With HSE, we obtain for Sr2Mg2O(BO3)2 (R-3m) a calculated least direct gap of 3.81 eV. Calculations on BaLa2GeTe2 (P-3m1) with HSE yield a calculated least direct gap of 0.45 eV, a density of 5.73 g/cm³ and an energy above competing phases of 35 meV/atom. Calculations on SnGe2I6 (R-3) with HSE yield a calculated least direct gap of 2.51 eV. With HSE, we obtain for K2NiH4 (I4/mmm) a calculated least direct gap of 3.07 eV. Calculations on OsB2 (Pnma) with HSE yield a calculated least direct gap of 0.95 eV and a density of 12.92 g/cm³. As measured, OsB2 (Pmmn) has a density of 12.828 g/cm³ (X-ray). Calculations on Lu2ZrS5 (C2/c) with HSE yield a calculated least direct gap of 2.53 eV. Calculations on 3R-WSe2 with vdW-DF-cx yield a calculated least direct gap of 1.67 eV. Experimentally, WSe2 (P63/mmc) has a smallest direct gap of 1.62 eV (spectroscopic ellipsometry). With HSE06+D3, we obtain for CdCl2 (R-3m) a calculated least direct gap of 5.12 eV and a density of 4.16 g/cm³. Measurements on it find a band gap of 6.4 eV (single crystal, near-normal-incidence reflectance) and a density of 4.07 g/cm³ (hexagonal). Calculations on La3AgIn2Se8 (I-42d) with HSE yield a calculated least direct gap of 2.76 eV. With HSE, we obtain for Cs2Rb8Cr11Te16 (Cm) a calculated least direct gap of 1.67 eV. With HSE, we obtain for Hf2TiO6 (P42/mnm) a calculated least direct gap of 4.36 eV and a calculated band gap with spin-orbit coupling of 4.31 eV. With HSE, we obtain for InAsS (Pnma) a calculated least direct gap of 1.63 eV. With HSE, we obtain for Hg8Mo3O13 (P-1) a calculated least direct gap of 2.30 eV and a calculated band gap with spin-orbit coupling of 2.13 eV. With HSEsol, we obtain for Rb3CuO2F2 (Immm) a calculated least direct gap of 3.41 eV, a calculated band gap with spin-orbit coupling of 3.15 eV, a density of 4.17 g/cm³ and an energy above competing phases of 40 meV/atom. With HSE, we obtain for NaMgH3 (Pnma) a calculated least direct gap of 4.53 eV, a density of 1.52 g/cm³ and an energy above competing phases of -10 meV/atom. With HSE06+D3, we obtain for AlHfTe3 (R-3) a calculated least direct gap of 0.98 eV, a density of 6.81 g/cm³ and an energy above competing phases of 117 meV/atom. Calculations on GeO2 (I4/m) with HSE yield a calculated least direct gap of 5.05 eV and a density of 5.12 g/cm³. Experiment gives GeO2 (rutile structure, P42/mnm) a density of 6.279 g/cm³ (298 K). Experiment gives GeO2 (rutile, P42/mnm) a band gap of 4.6 eV. With HSE, we obtain for Hg2Ga4GeSiP8 (Pm) a calculated least direct gap of 1.93 eV, a calculated band gap with spin-orbit coupling of 1.90 eV, a density of 5.08 g/cm³ and an energy above competing phases of 10 meV/atom. Calculations on VO (P63/mmc) with r²SCANh yield a calculated least direct gap of 3.17 eV, a density of 5.67 g/cm³ and an energy above competing phases of 29 meV/atom. In experiments on VO (Fm-3m), the density is 5.758 g/cm³. Calculations on KBaYWO6 (F-43m) with HSE yield a calculated least direct gap of 3.98 eV. With HSE, we obtain for tetragonal TlInSe2 (I4/mcm) a calculated least direct gap of 1.21 eV. Experimentally, it has a smallest direct gap of 1.36 eV (TlSe type, single crystal, forbidden direct transition, extrapolated to zero pressure, optical absorption). With r²SCANh, we obtain for Ga4Al5BiSb6As2 (P1) a calculated least direct gap of 1.59 eV and a density of 5.01 g/cm³. With PBE0, we obtain for LuCdF5 (R-3) a calculated least direct gap of 7.26 eV, a density of 6.87 g/cm³ and an energy above competing phases of 23 meV/atom. Calculations on half-Heusler HfIrSb (F-43m) with HSE yield a calculated least direct gap of 1.66 eV. With HSE06+D3, we obtain for AgAlP2S6 (P-31c) a calculated least direct gap of 3.14 eV, a density of 3.35 g/cm³ and an energy above competing phases of -15 meV/atom. Calculations on SiO2 (R32) with GGA-PBEsol yield a calculated least direct gap of 5.65 eV. When SiO2 (P42/mnm) is measured, the optical gap is 8.75 eV (single crystal, 290 K, optical absorption threshold). With HSE, we obtain for Zn2BiSb3 (P41) a calculated least direct gap of 1.25 eV. Calculations on Mg11Zn(NO3)2(OH)14F8 (P1) with HSE yield a calculated least direct gap of 4.70 eV. Calculations on Zn3NF3 (Pm-3m) with HSE yield a calculated least direct gap of 4.48 eV. Calculations on SbOF (P212121) with HSE yield a calculated least direct gap of 4.90 eV. With HSE, we obtain for BePd2S3 (C2/m) a calculated least direct gap of 1.72 eV. With HSE, we obtain for Sc2S3 (C2/m) a calculated least direct gap of 1.52 eV. Experiment gives Sc2S3 (Fddd) a band gap of 2.8 eV.